First-principles data

| compound | space group | system | method | mean atomic volume [A^3/atom] | measured |
|---|---|---|---|---|---|
| TiSnS2Se2 | Imm2 | - | PBEsol | 22.9 | - |
| rhombohedral CsNa2P | #166 | - | PET-MAD-S 1.6 (machine-learned potential) | 32.2 | - |
| monoclinic ZrAgGa | #12 | - | r²SCAN+D3(BJ)-ATM | 18.2 | - |
| monoclinic ScSe2 | #12 | - | PET-OMat-S (machine-learned potential) | 21.6 | - |
| cubic Be4Se3O | #215 | +2% [110] uniaxial strain | LDA | 13.6 | - |
| hexagonal NbW4MoC6 | #187 | - | r2SCAN | 10.6 | - |
| orthorhombic Ag2HgSnS2Te2 | #42 | - | r²SCAN+D3(BJ) | 28.6 | - |
| cubic double perovskite barium zinc tungstate | - | ε_biax = +3.6% in the (110) plane | HSE06 | 14.0 | unstrained Ba2ZnWO6 (Fm-3m): volume 13.37 Å³/atom (diffraction) |
| rhombohedral NaInSe2 | #160 | - | r2SCAN | 24.5 | NaInSe2 (R-3m): volume 23.79 Å³/atom (diffraction) |
| trigonal KNaZn2As2 | #164 | - | r2SCAN | 23.8 | - |
| tetragonal CsAgBr2 | #123 | - | LDA | 33.1 | CsAgBr2 (Cmcm): volume 33.86 Å³/atom (diffraction) |
| LiNbO3-type magnesium metasilicate | - | at 3 GPa | revTPSS | 8.4 | MgSiO3 (Pbca) at ambient pressure: volume 10.39 Å³/atom (diffraction) |